First-principles data

- CuAu-ordered GaAlAs2 (P-4m2): HSE calculated Eg^dir 1.91 eV
- IrTeI (F-43m): HSE calculated Eg^dir 1.70 eV
- Mn1 Rh2 Si2 (Pnma): r²SCAN theoretical density 7.44 g/cc, energy above the convex hull of competing phases 263 meV/atom, atomization energy per atom 5.20 eV atom⁻¹, DOS at the Fermi level 0.45 per eV per atom
- frankdicksonite (BaF2): an optimally tuned hybrid with spin-orbit coupling calculated band gap 11.50 eV; vs measured: band gap = 10.5 eV
- Cr1 Pd1 (Cmcm): GGA-PBE maximum magnetic moment on an individual atom 2.96 Bohr magnetons, spontaneous magnetization 0.00 T, modulus of the electron spin polarization P(EF) 0.0 %, ferromagnetic stabilization energy relative to the lowest competing magnetic order -334.5 meV per magnetic atom
- Sr3Cu4As4 (Immm): r²SCAN theoretical density 6.24 g/cc, energy above the convex hull of competing phases 89 meV/atom, atomization energy per atom 3.65 eV atom⁻¹, DOS at the Fermi level 0.138 per eV per atom
- Cu1 Nb2 S4 (P3m1): r²SCAN+rVV10 ΔEf -1.11 eV atom⁻¹
- Cl6 Cu1 Li1 Rb2 (P-3m1): r²SCAN+rVV10 calculated Eg^dir 0.85 eV
- Al1 Ba1 Cs1 F6 (R-3m): the learned potential PET-MAD, at its own relaxed structure and not DFT's V_atom (MLIP) 16.67 Å^3/atom, formation energy predicted by a machine-learning potential -3.848 eV atom⁻¹, energy relative to competing phases (MLIP) -16 meV/atom
- K1 P1 S1 Se2 (Immm): DD-r²SCANH with spin-orbit coupling DD-r2SCANH minimum direct gap minus fundamental gap 0.04 eV
- Mn1 Nb1 O3 (Im-3), double counting: following, kelvin: 600: PBEsol+DMFT at 600 K average long-lived magnetic moment of the Mn atoms from DMFT 4.8 Bohr magnetons
- In1 Li3 (P63/mmc): GGA-PBE theoretical density 2.98 g/cc, energy above the convex hull of competing phases 32 meV/atom, atomization energy per atom 2.01 eV atom⁻¹, DOS at the Fermi level 0.47 per eV per atom
- Mn2 O6 Sc1 W1 (P1): r²SCAN+U theoretical density 6.25 g/cc, energy above the convex hull of competing phases 44 meV/atom
- Ba2Pd4GaSn (Pnnm): r²SCAN+rVV10 theoretical density 7.56 g/cc, atomization energy per atom 4.29 eV atom⁻¹, DOS at the Fermi level 0.472 per eV per atom
- La1 Mo1 O3 (R-3c): r²SCAN average volume per atom 13.1 Å^3/atom
- Cu2 F7 Na1 Sr1 (C2/c): a study of an altermagnet's splitting in HSE06 (with r²SCAN's k-mesh correction) (remark: from a coarse k-mesh) mean altermagnetic spin-splitting energy calculated with the HSE06 hybrid functional 0.047 eV
- B4 Ce1 V4 (Immm): r²SCAN ΔEf -0.64 eV atom⁻¹
- F4 K2 Zn1 (I4/mmm): PBE0 average volume per atom 15.6 Å^3/atom; vs measured: volume = 15.42 Å³/atom (diffraction)
- Co2 Ga2 Sc1 Zr1 (Pmn21): GGA-PBE shear modulus 46.7 GPa, E 125 GPa
- Br1 Se2 Tl1 W1 (Pca21): r²SCAN+rVV10 net magnetization 0.00 μB/atom
- F3 Mn1 Na1 (Cmcm): r²SCAN+U maximum magnetic moment on an individual atom 4.24 Bohr magnetons, spontaneous magnetization 0.00 T, ferromagnetic stabilization energy relative to the lowest competing magnetic order -6 meV per magnetic atom
- Cl1 Li7 N2 (R-3m): HSE calculated band gap 2.48 eV
- Sn1 Yb2 (P63/mmc): r²SCAN bulk modulus B0 45 GPa
- Fe2 La1 O6 Sr1 (C2/m): r²SCAN+U theoretical density 6.10 g/cc, energy above the convex hull of competing phases 4 meV/atom, DOS at the Fermi level 0.07 per eV per atom
- Co3 O8 V2 (R-3m): r²SCAN+U ΔEf -1.90 eV atom⁻¹
- N3 Na1 (I4/mcm): r²SCAN+rVV10 bulk modulus B0 39 GPa; vs measured: N3 Na1 (C2/m): bulk modulus = 17.56 GPa (equation of state)
- Bi2Ge3Te6 (R3m): r²SCAN+D4 ΔEf -0.11 eV atom⁻¹; vs measured: Bi2Ge3Te6 (R-3m): formation enthalpy = -234 kJ/mol
- C2 Fe1 K2 O6 (C2/m): r²SCAN+U net magnetization 0.00 μB/atom
- As2 Mn1 O7 (C2): r²SCAN maximum magnetic moment on an individual atom 2.45 Bohr magnetons, spontaneous magnetization 0.00 T, ferromagnetic stabilization energy relative to the lowest competing magnetic order -10 meV per magnetic atom
- Fe1 O6 Os2 (C2/m): r²SCAN+U ΔEf -1.31 eV atom⁻¹
- As3 Mn2 Rb1 Zn2 (P-4m2), transition: Néel: r²SCAN linear response, mean field mean-field T_N from linear-response exchange constants 530 K
- Co2 O3 (C2/m): r²SCAN+U maximum magnetic moment on an individual atom 2.75 Bohr magnetons, spontaneous magnetization 0.00 T, ferromagnetic stabilization energy relative to the lowest competing magnetic order -148 meV per magnetic atom